Calculations on O substituting for N (next to 4 Al) in GaAlN2 (space group P-4m2) (25% O) with GGA-PBEsol yield a lattice parameter a of 3.166 Å, a lattice parameter c of 8.920 Å, an average bond length at the dopant site (4 nearest neighbors) of 1.937 Å and a relative change in mean atomic volume of 2.397 %.

Calculations on Te substituting for I in Mg2AsI (space group P3m1) (under -0.75% of biaxial strain in the (0001) plane (on the ordered crystal's own axes), 25% Te) with GGA-PBEsol yield a lattice parameter a of 4.390 Å, a lattice parameter c of 7.438 Å, an average bond length at the dopant site (3 nearest neighbors) of 2.767 Å and a relative change in mean atomic volume of 0.332 %.

Calculations on H2Li2O5Se (space group P21, No. 4) with GGA-PBEsol yield a lattice parameter a of 5.628 Å, a b of 4.941 Å, a lattice parameter c of 8.449 Å, a crystal density of 2.583 g/cm³, an average nearest-neighbour interatomic distance of 1.514 Å and a conventional-cell β of 106.9 deg. In experiments on it, a = 5.58, b = 5.028, c = 8.452 Å (diffraction, on the paper's own axes) and the density is 2.56 g/cm³ (298 K).

With GGA-PBEsol, we obtain for wulfenite (PbMoO4) (space group I41/a) a lattice parameter a of 5.423 Å, a lattice parameter c of 11.96 Å, a crystal density of 6.934 g/cm³, an average nearest-neighbour interatomic distance of 1.914 Å and a smallest interatomic separation of 1.779 Å. As measured, it has a = 5.436, c = 12.068 Å (wulfenite) and a density of 6.815 g/cm³ (wulfenite).